First-principles data

Crystal; Space group; Case; Functional; Remark; Result; measured
CuS2C2O6F6; P-1, No. 2; -; LDA; doubtful; V/N 11.2 A^3/atom; volume 13.02 Å³/atom (diffraction)
In2Rh; I4/mcm, No. 140; -; SevenNet-0 (machine-learned potential); -; "Voigt–Reuss–Hill shear modulus 24.38 GPa; Hill Young's modulus EH 67.55 GPa; C11 144.8 GPa; C12 86.88 GPa; C13 75.73 GPa; C33 122.2 GPa"; -
CrTi2HfC2N2; Cm, No. 8; Cm configuration, 54% heteroatomic pairs; r2SCAN; -; calculated band-gap energy 0.00 eV; -
Hf2Zr2CrN5; Immm, No. 71; FM; HSE06; -; magnetization M 0.30 μ_B/atom; -
CClN; I4mm, No. 107; under 1.5 GPa pressure; r2SCAN+D3(BJ); -; effective mass of electrons 1.14 m_e; -
K2PtCl6; P4/mnc, No. 128; -; PBEsol; -; reciprocal of the direction-averaged inverse hole effective mass 2.617 m_e; -
YN2; Fm-3m, No. 225; -; HSE06; -; E_f 0.76 eV atom⁻¹; -
Ag2HfTeO6; R3, No. 146; -; SevenNet-l3i5 (machine-learned potential); without LO-TO splitting; highest phonon wavenumber at q = 0 (without LO–TO splitting) 634 1/cm; -
ScTiPbN; P6_3mc, No. 186; -; PBEsol; -; density of states within about 0.4 eV of the Fermi energy 0.548 states/eV per atom; -
CsSbF4; C2, No. 5; -; SCAN+rVV10; doubtful: it includes the strain energy of another functional's geometry; E_f -2.74 eV atom⁻¹; -
Mg4Pd2GaAl; P-6, No. 174; -; LDA; doubtful: it includes the strain energy of another functional's geometry; ΔE relative to the P-6m2 configuration -1.620 meV atom⁻¹; -
SrPt2P2; I4/mmm, No. 139; -; mBEEF; -; V/N 17.7 A^3/atom; -